First-principles data

ZrPt₂Ag (space group I4/mmm, No. 139) by DFT (PBEsol) -> V/N 16 Å³/atom
Au₃Cd₂ (space group I4/mmm, No. 139) by r2SCAN+SOC (remark: doubtful: it includes the strain energy of another functional's geometry) -> formation energy from the elements -0.2 eV/atom
Na₂Pd₃Se₄ (space group Fmmm, No. 69) by HSE06 hybrid DFT -> V/N 23 Å³/atom
ZrTiSi (space group P6̄2m, No. 189) by WC -> density of states N(E) averaged over approximately EF ± 0.2 eV 0.675 states/eV per atom
PtAuZn (space group I4mm, No. 107) by r2SCAN meta-GGA -> a-axis length 2.883 angstrom, unit-cell parameter c 11.07 angstrom, crystallographic density Dx 16.51 g/cm3, ⟨dNN⟩ 2.652 angstrom
CuInSSe (space group I2₁2₁2₁, No. 24) by B3PW91 -> computed Eg^dir 1.300 eV [measured: CuInSSe (alloy, I-42d): band gap = 1.2 eV]
delafossite copper aluminum oxide (space group R3̄m, No. 166), +0.8% [112̄0] uniaxial strain by r2SCAN meta-GGA -> V/N 10 Å³/atom [measured: unstrained CuAlO2 (R-3m): volume = 10.04 Å³/atom (diffraction)]
lead metavanadate (space group P3̄1m, No. 162) by SevenNet-l3i5 (machine-learned potential) -> G_VRH 33.59 GPa, Hill-averaged Young's modulus 89.33 GPa, C11 180.9 GPa, C12 98.75 GPa, C13 50.96 GPa, C33 93.42 GPa
Cs₄RbCuO₂Te (space group P4/mmm, No. 123) by HSE06 hybrid DFT -> computed energy gap 1.9 eV
NiAlGe (space group F4̄3m, No. 216) by N12 (remark: without LO-TO splitting) -> highest Γ-point phonon frequency 296 cm⁻¹
SrAlPd2Ga (space group I-4m2), on the lattice of SrMgPd2Ga by r2SCAN meta-GGA -> computed energy gap 0.0 eV
AgAlO2 (space group P63/mmc), +1.5% biaxial strain in the (11-20) plane by M06-2X -> computed Eg^dir 7.368 eV
CrTiAs₂ (space group P3̄m1, No. 164) by PBEsol+DMFT -> maximum PM-phase persistent d-shell moment 3.023 μ_B, largest instantaneous d-shell magnetic moment 3.327 μ_B
Ba2AgAuSb2 (space group Pc) by r2SCAN meta-GGA -> lowest zone-center optical phonon frequency (negative if imaginary) 43.48 cm⁻¹
Ba₂NiCu (space group Amm2, No. 38), in the unit cell of Ba₂PtCu by HSE06 hybrid DFT -> computed energy gap 0.0 eV
3R-MoTe2 (space group R3m), at 1.5 GPa by B1WC -> computed energy gap 1.3 eV [measured: MoTe2 (2H, P63/mmc) at ambient pressure: band gap = 0.88 eV (300 K, infrared measurement at ambient conditions)]